Simulation summary

r2SCANh run on cubic cobalt(II) oxide (Fm-3m) finished: a = 4.234 angstrom [lab value: a = 4.25 Å (rock salt)]
BEEF-vdW run on Rb₂CuVS₄ (Fddd) finished: a = 5.496 angstrom, b lattice parameter = 13.733 angstrom, c = 24.182 angstrom [lab value: a = 5.448, b = 13.31, c = 23.431 Å (293 K, diffraction, on the paper's own axes)]
PBE0 run on Cs₂SnP₂Se₆ (P2₁/c) finished: a = 10.321 angstrom, b lattice parameter = 13.242 angstrom, c = 11.499 angstrom, β angle = 94.83 deg
MS2 run on 413 MAX phase AlTi₄N₃ (remark: without LO-TO splitting) finished: ω_max(Γ) = 614 cm^-1 [lab value: highest zone-centre phonon = 596 cm⁻¹ (highest Raman-active mode, E1g, Raman spectroscopy)]
B3LYP run on C15 lanthanum dialuminide finished: C33 = 133 GPa, C44 = 33.2 GPa, C66 = 33.2 GPa
B3LYP run on CuCd(SeO₃)₂ (P2₁/c) (remark: in its own antiferromagnetic order) finished: total magnetic moment per atom = 0.00 Bohr magnetons per atom
r2SCAN+rVV10 run on chromium germanium carbide MAX phase finished: a = 2.998 angstrom, c = 11.926 angstrom [lab value: a = 2.95 Å (powder, X-ray diffraction)]
HSE06+D3 run on cubic Laves phase LuAl₂ (Fd-3m) finished: a = 7.621 angstrom [lab value: a = 7.742 Å (powder XRD)]